Ge3S2Se (P-3m1, No. 164) / DFT-r2SCAN / elastic constant C44: 69.10 GPa / Poisson's ratio (Hill average): 0.192 / longitudinal speed of sound in a polycrystal: 5.244 km/s / transverse speed of sound in a polycrystal: 3.239 km/s / elastic Debye temperature: 388.8 K
NiCu (P-6m2, No. 187) / PW91 (remark: doubtful) / net moment: 0.07 μB per atom
NaI (Fm-3m), at 1.5 GPa / PW91 / calculated smallest direct gap: 3.824 eV [experimental value: NaI (Fm-3m) at ambient pressure: band gap 5.8 eV]
zirconium (Fm-3m, No. 225) / LAK / volume: 24.9 Å³ per atom [experimental value: Zr (Im-3m): volume 23.72 Å³/atom (diffraction)]
1T-NbSe2 (P-3m1), on the lattice of CrSe2 / DFT-PBE / density of states within about 0.2 eV of the Fermi level: 0.717 states/eV per atom / mean Fermi velocity: 3.959 10⁵ m/s
O3-sodium cobalt oxide (R-3m, No. 166) / GW (G0W0 from PBEsol) / calculated smallest direct gap: 1.810 eV
SnPtS4 (P2/m) / GW (G0W0 from PBE) / calculated band gap: 1.54 eV
Ba2NbTiO6 (P4/mmm, No. 123), -1% equibiaxial strain in (110) / PET-OMAD-S (machine-learned potential) / volume: 12.9 Å³ per atom
ZrMoSi4 (P2), +0.8% uniaxial strain along [001] / DFT (LDA) / volume: 14.5 Å³ per atom
Cd3MnAs2I2 (P3m1, No. 156), magnetic moments reversed on every other (10-10) plane / DFT-PBEsol / net moment: 0.00 μB per atom
InGaPSb (P3m1, No. 156) / PET-MAD-S 1.6 (machine-learned potential) / lowest optical phonon at the zone centre (negative if imaginary): 45.41 cm⁻¹
TiTaNb5N7 (I4mm, No. 107), under +1.2% shear between [001] and [100] / DFT-PBEsol / density of states within about 0.4 eV of the Fermi level: 0.445 states/eV per atom